DFT results

Formula, Symmetry, Case, Method, Result, lab value
Br3CsHg, Pm-3m, -, r2SCAN+rVV10, net spin moment 0.0 μB per atom, -
LaB3O6, P63, no spin, PBE, shear modulus of elasticity 58 GPa; Young modulus 151 GPa, -
indium(I) bromide (InBr), Pm-3m, -, DD-RSH-CAM with spin-orbit coupling, theoretical energy band gap 1.4 eV, "InBr (Cmcm): band gap 2.13 eV (an indirect exciton gap, at 2 K, by wavelength-modulated absorption, on a single crystal)"
AgGa3Y2, P3m1, -, r2SCAN, D_calc 6.56 g/cm³; energy relative to the most stable decomposition products 27 meV/atom; cohesive energy Ec 3.92 eV atom⁻¹; total DOS at the Fermi energy 0.21 per eV per atom, -